ThNiSn (space group F-43m) by AM05 -> computed minimum direct band gap 0.261 eV
ordered Ge0.625Si0.375 (space group Cm, no. 8), -3% biaxial strain in the (001) plane by DFT (PBE) -> cell volume per atom 22 Å³ per atom
Al4NPAs2 (space group R3m, no. 160) by GFN1-xTB (tight binding) (remark: without LO-TO splitting) -> highest phonon wavenumber at q = 0 (without LO–TO splitting) 567 cm^-1
SnAu (space group P63/mmc) by MACE-MPA-0 (machine-learned potential) -> E_f -0.1 eV per atom [expt.: formation enthalpy -30.5 kJ/mol (at 273 K, by metal solution calorimetry)]